crystal; space group; case; method; remark; computed VBM–CBM gap [eV]; lab value
GeSi3H; -; freestanding sheet, Cl-terminated in place of the outermost H; GGA-PBEsol; -; 0.40; -
GaBN2; P3m1; -; PBE0; -; 5.53; -
magnesium zinc oxide MgZn3O4; Amm2; (010) surface plane, t_film = 11.9 Å; HSE06@PBE; doubtful: the step to a band edge, which was taken from another method's bands, may not hold here; 0.00; Mg0.25Zn0.75O (alloy, wurtzite, P63mc): band gap = 3.8 eV (film, 300 K, optical absorption)
beta-Si3N4 (0001); -; t_film = 7.3 Å; HSE; -; 3.28; bulk Si3N4 (amorphous): band gap = 5.0 eV (298 K)
MoSiC2; P3m1; (11-20) surface, 4.6 Å film; r²SCAN+rVV10; -; 0.00; -
Nb-Ta-Mo compound NbTaMo2; Fm-3m; -; GGA-PBEsol; -; 0.00; -
zirconium oxide ZrO2; P42/nmc; (100) surface plane, t_film = 5.4 Å; HSE; -; 4.13; bulk ZrO2 (tetragonal, P42/nmc): band gap = 5.8 eV
layered perovskite KLaTiO4 (100); -; t_film = 3.8 Å; HSE; -; 4.92; bulk KLaTiO4 (P4/nmm): band gap = 4.09 eV (powder)
antifluorite Li2S; Fm-3m; (110) surface, 6.1 Å film; GGA-PBEsol; -; 3.12; -
indium gallium scandium nitride In2Ga3ScN6; Pm; -; GGA-PBE; -; 0.65; -
zinc-blende ZnTe; -; -; HSE; -; 2.38; band gap = 2.26 eV (bulk)
HfTaSi4; C2/m; -; GGA-PBEsol; -; 0.00; -